First-principles data

Be2SrN2 [I4/mcm, tetragonal] was studied in an optimally tuned hybrid with spin-orbit coupling, where its calculated electronic band gap equals 3.59 eV. ScSmRb2Te4 [R-3m, rhombohedral] was studied in r2SCAN+rVV10 (remark: 4f moments left out), where its magnetization M equals 0.00 μB/atom. Within r2SCAN, FeGd2Te4 [Fd-3m, cubic] (remark: the magnetic order is undecided) is found to have a maximum local magnetic moment of 7.07 μ_B, a volume magnetization μ0M of 0.88 T and an energy gain of the FM state over the most stable alternative spin configuration of 0.0 meV per magnetic atom. Within r2SCAN, NaGdHgO3 [P21/m] is found to have a density ρ of 7.60 g/cm³, an energy above the convex hull of competing phases of 13 meV atom⁻¹ and an E_coh of 4.48 eV per atom. OsC2O2Cl2 [C2/c, monoclinic] was studied in r2SCAN+rVV10, where its density ρ equals 4.19 g/cm³, its energy above the convex hull of competing phases equals -34 meV atom⁻¹ and its E_coh equals 5.49 eV per atom. Within HSE06, Sc4N2S3 [Pnnm, orthorhombic] is found to have a calculated electronic band gap of 2.13 eV. Within r2SCAN, sodium periodate (NaIO4) [P21/c, monoclinic] is found to have a formation enthalpy of -0.68 eV per atom. Measurements on NaIO4 (I41/a) find a formation enthalpy of -429.3 kJ/mol (298.15 K). ScCsFr2Cl6 [P21/c, monoclinic] was studied in r2SCAN+rVV10, where its atomic volume equals 36.0 A^3/atom. Within HSE06, BiHgSrRb [F-43m, cubic] is found to have a calculated direct band gap of 1.21 eV. ε-InAu3 was studied in r2SCAN, where its atomic volume equals 18.4 A^3/atom. Experimentally, it has a volume of 17.98 Å³/atom (diffraction). chalcopyrite silver indium sulfide was studied in HSE06, where its magnetization M equals 0.00 μB/atom. NiMnO(PO4) [C2/c] was studied in r2SCAN+U, where its density ρ equals 4.31 g/cm³ and its energy above the convex hull of competing phases equals 7 meV atom⁻¹. lutetium oxyfluoride (LuOF) [Pnma, orthorhombic] was studied in r2SCAN+rVV10, where its density ρ equals 10.12 g/cm³, its energy above the convex hull of competing phases equals 37 meV atom⁻¹ and its E_coh equals 6.94 eV per atom. Na3CoB2O6 [P-1, triclinic] was studied in r2SCAN, where its maximum local magnetic moment equals 2.92 μ_B, its volume magnetization μ0M equals 0.00 T and its energy gain of the FM state over the most stable alternative spin configuration equals -25 meV per magnetic atom. AlLa2O3N [I4mm, tetragonal] was studied in HSE06, where its calculated direct band gap equals 2.22 eV, its density ρ equals 6.78 g/cm³ and its energy above the convex hull of competing phases equals 73 meV atom⁻¹. Within r2SCAN, NiPrTeO6 [P21/c, monoclinic] (remark: 4f moments left out; the magnetic order is undecided) is found to have a magnetization M of 0.00 μB/atom.